Computed values

Formula, Symmetry, Case, Functional, Average volume per atom [A^3/atom], expt.
MgZnO2, No. 59, +2.4% uniaxial strain along [001], r2SCAN meta-GGA, 9.6, -
σ-Ta2Al, P42/mnm, +1% uniaxial strain along [110], MACE-MPA-0 (machine-learned potential), 17.2, -
InAl2P2As, Imm2, -, r2SCAN meta-GGA, 22.9, -
NbWO4, No. 65, at 6 GPa, GGA-PBE, 11.3, -
LaTiAl2O6, No. 155, at 8 GPa, GGA-PBE, 10.0, -
δ-ZrH2, No. 225, -, PET-OMat-S (machine-learned potential), 9.3, ZrH2 (I4/mmm): volume 9.09 Å³/atom (diffraction)
YLuO3, No. 161, +0.75% uniaxial strain along [11-20], GGA-PBEsol, 13.9, -
HfSeTe, No. 187, -, PBE+D3(BJ), 26.4, -